1. ordered FeSi₀.₇₅Ge₀.₂₅ [Im-3m, No. 229]: r²SCAN volume 10.5 Å^3/atom
2. CaIr₂In₇ [I4/mmm, No. 139]: GGA-PBEsol compression modulus 77 GPa
3. CaMnCl₆ [C2, No. 5], atomically thin sheet, layer count 1: HSE maximum local spin moment 3.307 Bohr magnetons
4. Ti₃Nb₂Ru₆Al [Pmm2, No. 25], substitutional tantalum on the titanium site (next to 8 Ru), 1 out of 6: r2SCAN+rVV10 (remark: doubtful: the average over energy may be far from the value at the Fermi level itself, and can even change the other way) mean density of states in a window of roughly ±0.4 eV centred on E_F 0.601 states/eV per atom
5. SrV₂P₄O₁₄ [P-1, No. 2], substitutional nitrogen on the phosphorus site (site 1 of 2), 1 out of 8: GGA-PBEsol cell length a 4.766 Å, b-axis lattice constant 7.107 Å, cell length c 7.747 Å, mean dopant–neighbour distance over the 4 closest atoms 1.540 Å, ΔV_atom/V_atom -1.583 %
6. KAuBr3, (100) film, about 11 Å thick (on the ordered crystal's own axes), with I for the outermost Br: GGA-PBEsol valence band maximum below the vacuum level 5.40 eV
7. RhPtNiAl₃ [P4mm, No. 99]: HSE12s mean density of states in a window of roughly ±0.4 eV centred on E_F 0.259 states/eV per atom
8. ordered Ta₀.₂₅Nb₀.₇₅Rh₃ [Im-3m, No. 229]: MS1 volume 14.3 Å^3/atom
9. Ba₂Cd [I4/mmm, No. 139], (110) slab, 17.8 Å thick: r2SCAN+SOC E_surf 0.39 J m-2
10. LiInSe₂ [R-3m, No. 166], (10-10) slab, 5.6 Å thick: r²SCAN (remark: doubtful: it includes the strain energy of another functional's geometry) E_surf 0.64 J m-2
11. Cr₄Al [I4/m, No. 87], (110) slab, 13.6 Å thick: GGA-PBEsol WF 3.97 eV
12. ordered PbS₀.₅Se₀.₅ [Pmmm, No. 47], substitutional phosphorus on the sulfur site (site 1 of 2), 1 out of 6: r²SCAN calculated width of the largest electronic gap close to E_F 0.387 eV, calculated occupied-unoccupied gap 0.000 eV [experimental value: undoped PbS0.5Se0.5 (alloy, Fm-3m): band gap 0.33 eV (300 K)]
13. Zr2Se3Te [Cc], sheet, 2 layers: HISS+SOC calculated bandgap 0.70 eV
14. Cr₂Ir [Fd-3m, No. 227]: r2SCAN-L mean density of states in a window of roughly ±0.4 eV centred on E_F 0.811 states/eV per atom
15. B20 NiSi [P2₁3, No. 198], substitutional rhodium on the nickel site, 1 out of 16: OFR2 mean density of states in a window of roughly ±0.4 eV centred on E_F 0.342 states/eV per atom
16. Ti₂Pd₂Ag [P4/mbm, No. 127]: MACE-MPA-0 (machine-learned potential) volume 16.6 Å^3/atom
17. Cs2KInCl6 [Fm-3m], Pb substituting for In, 1 in 4: rMS-RPBEl (remark: doubtful: it includes the strain energy of another functional's geometry) substitution energy 1.63 eV
18. ScRu₃Sn₂ [P-3m1, No. 164]: GGA-PBEsol (remark: without LO-TO splitting) highest Γ-point phonon frequency 257 cm^-1
19. Be2HgZnSe4 [Cm], (010) surface, 7.7 Å film: HSE E_surf 0.19 J m-2
20. La₂SnSe₅ [Pbam, No. 55]: GGA-PBEsol mean density of states in a window of roughly ±0.4 eV centred on E_F 0.192 states/eV per atom
21. Ca₃CrN₃ [Cmcm, No. 63], neutral calcium vacancy (site 1 of 2), relative to the pure elements, supercell of 28 atoms: GGA-PBEsol defect formation enthalpy ΔH_f 1.67 eV
22. Ga₇As₄Sb₃ [Cm, No. 8], neutral antimony vacancy (site 3 of 3), relative to the pure elements, supercell of 28 atoms: HSE (remark: doubtful: it includes the strain energy of another functional's geometry) defect formation enthalpy ΔH_f 3.13 eV
23. Fe₄Rh₅Zn [P4/mmm, No. 123], (110) slab, 8.4 Å thick: HSEsol mean density of states in a window of roughly ±0.2 eV centred on E_F 0.272 states/eV per atom, electron spin polarization in an energy window around E_F -39.24 %, maximum local spin moment 3.694 Bohr magnetons
24. HfZrTi₃N₅ [I4mm, No. 107], substitutional carbon on the nitrogen site (next to 1 Hf, 4 Ti and 1 Zr), 20% C doping: BEEF-vdW mean density of states in a window of roughly ±0.4 eV centred on E_F 0.381 states/eV per atom
25. FePt₆Pd [P4/mmm, No. 123], neutral palladium-on-iron antisite, relative to the pure elements, supercell of 32 atoms: r²SCAN defect formation enthalpy ΔH_f 1.19 eV
26. Y₃RhAlIn₂Ge₂ [Ama2, No. 40]: GGA-PBEsol formation energy -0.83 eV/atom
27. InGaNAs [R3m], (11-20) surface, 7.4 Å film: HSE calculated minimum direct energy gap 0.887 eV
28. ZrTiSe₂Te₂ [P3m1, No. 156]: rev-vdW-DF2 mean density of states in a window of roughly ±0.4 eV centred on E_F 0.413 states/eV per atom
29. Ba4Hf2ZrTiS12 [I4mm]: r²SCAN (remark: doubtful: the cell and its end members may not have kept one structure) enthalpy of mixing ΔH_mix from the P4mm end members Ba₂HfTiS₆ and Ba₂HfZrS₆ 5.186 meV per atom
30. Hf3Ir5B2 [P4/mbm], Pd substituting for Ir (12-fold site), 5% Pd: v2-sregTM mean density of states in a window of roughly ±0.4 eV centred on E_F 0.342 states/eV per atom
31. Y₂Ti₂O₅S₂ [I4/mmm, No. 139], (101) slab, 7.4 Å thick: EV93 electron affinity (EA) 3.08 eV
32. Ba₃Pb₅ [Cmcm, No. 63]: PET-OMat-S (machine-learned potential) volume 38.1 Å^3/atom [experimental value: volume 35.91 Å³/atom (diffraction)]